First-principles data

When IrRuO₄(100) surface (P4̄2₁m) (8.9 Å thick) is calculated with DFT-r2SCAN, the average DOS within approximately ±0.2 eV of the Fermi level is 0.752 states/eV per atom.
We ran PBE0@PBE on InGaSTe (Pmn21) and found that its calculated lowest direct bandgap is 2.187 eV.
When the (100) surface of Pb3Se2Te (Immm) (6.7 Å film) is calculated with PW91 (remark: doubtful), the E_vac − E_F is 4.25 eV.
When CaSn (Cmcm) is calculated with DFT-PBEsol, the average DOS within approximately ±0.2 eV of the Fermi level is 0.511 states/eV per atom.
We ran DFT-PBE on a neutral Ga-on-Al antisite (GaAl) in AlGa₂As₃ (Cm) (30-atom host supercell, chemical potentials taken from the elemental phases) (remark: doubtful) and found that its formation energy E_f is 0.27 eV.
When LiNbO3-type lithium tantalate(112̄0) surface (10.3 Å thick) is calculated with DFT-PBEsol, the electron affinity (EA) is 3.34 eV.
When a neutral Al-on-Co antisite (AlCo) in Al₄NiCoRh₂ (P4/mmm) (32-atom host supercell, chemical potentials taken from the elemental phases) is calculated with PET-OMat-S (machine-learned potential), the formation energy E_f is 1.40 eV.
When PdCo₂ (I4/mmm) is calculated with DFT-PBE, the cell volume per atom is 12.5 Å³/atom.
When Cd3ZnTe2Se2 (Cmm2) is calculated with DFT-PBEsol, the cell volume per atom is 29.9 Å³/atom.
When zirconium oxysulfide (ZrOS) (P2₁3) is calculated with DFT-PBE, the cell volume per atom is 15.8 Å³/atom. In the lab, it shows a volume of 15.40 Å³/atom (diffraction).
When the (110) surface of gallium(III) arsenide (GaAs) (10.2 Å thick) is calculated with SCAN, the VBM depth below vacuum is 5.15 eV. As measured, the (110) surface of GaAs (F-43m) has an ionisation energy of 5.47 eV ((110) face, 300 K, photoelectric threshold).
We ran DFT-PBEsol on CoSr₂H₆(111) surface (Fm3̄m) (8.6 Å thick) (remark: doubtful: it includes the strain energy of another functional's geometry) and found that its surface energy σ is 0.59 J m-2.
When SnHfGeSiO₈ (C2) is calculated with DFT-PBE, the electron effective mass m* is 0.73 m₀.
We ran DFT-r2SCAN on V2MoWO8 (P1) and found that its magnetic moment per atom is 0.50 μ_B/atom.
We ran DFT-r2SCAN on a neutral N monovacancy (VN) in YBe₂N₂Br (P6̄m2) (24-atom supercell) and found that its average outward displacement of the defect's nearest neighbors is 0.408 Å and its largest displacement magnitude among host-lattice atoms is 0.422 Å.
We ran DFT-PBEsol on TaTiSi₄(010) surface (Amm2) (5.3 Å thick) and found that its surface energy σ is 2.16 J m-2.
We ran PET-OMat-S (machine-learned potential) on a 2D sheet of 1T-platinum diselenide (number of layers: 1) (remark: doubtful: it includes the strain energy of another functional's geometry) and found that its enthalpy of formation is -0.39 eV/atom.
When CoMn(112̄0) surface (P6̄m2) (7.3 Å thick) is calculated with DFT-PBEsol (remark: doubtful), the E_vac − E_F is 4.13 eV.
When caesium hexafluorosilicate (Cs₂SiF₆) (Fm3̄m) is calculated with r2SCAN+rVV10, the calculated band-gap energy is 7.97 eV.
We ran PBE+D3(BJ) on a neutral S-on-Mo antisite (SMo) in MoTaS₄ (P3̄m1) (36-atom host supercell, chemical potentials taken from the elemental phases) and found that its formation energy E_f is 5.90 eV.
We ran HSE06@PBE on SnZnMgGeO₆ (R3) and found that its calculated largest E_g near the Fermi energy is 4.145 eV and its calculated energy separation between the highest filled and lowest empty states is 4.145 eV.
When Cd₄CsP₃(112̄0) surface (R3̄m) (10.9 Å thick) is calculated with PW91, the VBM depth below vacuum is 3.97 eV.
We ran PBE+D3(BJ) on SnGeO₄(001) surface (P2₁/c) (9.8 Å thick) (remark: doubtful: it includes the strain energy of another functional's geometry) and found that its surface energy σ is 1.59 J m-2.
We ran DFT-PBEsol on RbCs₅O₆ (Imm2) and found that its electron effective mass m* is 0.57 m₀.